Computed values

Li2WO3(TeO3) in P21/c, on the r2SCAN structure by r2SCAN0 -> computed smallest direct band-gap energy E_g,dir 5.93 eV
K3B6O10Cl in R3m, No. 160, geometry optimized with r2SCAN by PBEsol-1/2 -> computed smallest direct band-gap energy E_g,dir 8.17 eV
Ca4LaO(BO3)3 in Cm, No. 8 by HSE06+D3 -> computed smallest direct band-gap energy E_g,dir 6.18 eV
RbSn2Br5 in I4/mcm by HSE06, corrected for spin-orbit coupling -> computed smallest direct band-gap energy E_g,dir 3.22 eV; vs experimental value: optical gap 3.2 eV (powder, optical spectroscopy)
beta-Ga2Se3 in Cc, on the r2SCAN structure by evGW0 -> computed smallest direct band-gap energy E_g,dir 2.60 eV; vs experimental value: band gap 1.98 eV (β, 300 K, electrical)
orthorhombic LaInO3 by BEEF-vdW -> computed smallest direct band-gap energy E_g,dir 2.78 eV
empressite (AgTe), based on the r²SCAN-rVV10 crystal structure by B3LYP -> computed smallest direct band-gap energy E_g,dir 1.21 eV; vs experimental value: band gap 0.73 eV (orthorhombic)
KZn4(BO3)3 in P2/c, No. 13 by HSE06 hybrid DFT -> computed smallest direct band-gap energy E_g,dir 4.72 eV
Na5Al3F14 in P4/mnc, No. 128 by GGA-PBEsol -> computed smallest direct band-gap energy E_g,dir 6.69 eV
CaAlSiN3 in Cc, No. 9, geometry optimized with r2SCAN by r2SCANh -> computed smallest direct band-gap energy E_g,dir 4.62 eV; vs experimental value: CaAlSiN3 (orthorhombic, Cmc21): band gap 4.91 eV
ZnCo2O4 in Fd-3m by PBE+D3 -> computed smallest direct band-gap energy E_g,dir 0.78 eV; vs experimental value: ZnCo2O4 (Fd-3m): optical gap 2.26 eV (film, optical transmission)
Sr2AlNbO6 in Fm-3m by HSEsol -> computed smallest direct band-gap energy E_g,dir 4.61 eV
CaB6 in Pm-3m, No. 221 by r2SCANh -> computed smallest direct band-gap energy E_g,dir 0.38 eV; vs experimental value: band gap 1.15 eV (cubic hexaboride, single crystal, ARPES combined with RIXS and x-ray absorption)
MgB4 in Pnma, No. 62 by BLYP -> computed smallest direct band-gap energy E_g,dir 0.61 eV
Dy2O3 in Ia-3, on the r2SCAN structure by DD-r2SCANH (remark: 4f levels left out) -> computed smallest direct band-gap energy E_g,dir 6.64 eV; vs experimental value: band gap 4.9 eV (optical edge)
La2O2(SO4) in C2/c, No. 15 by HSE06+D3 -> computed smallest direct band-gap energy E_g,dir 7.08 eV; vs experimental value: band gap 5.3 eV (monoclinic)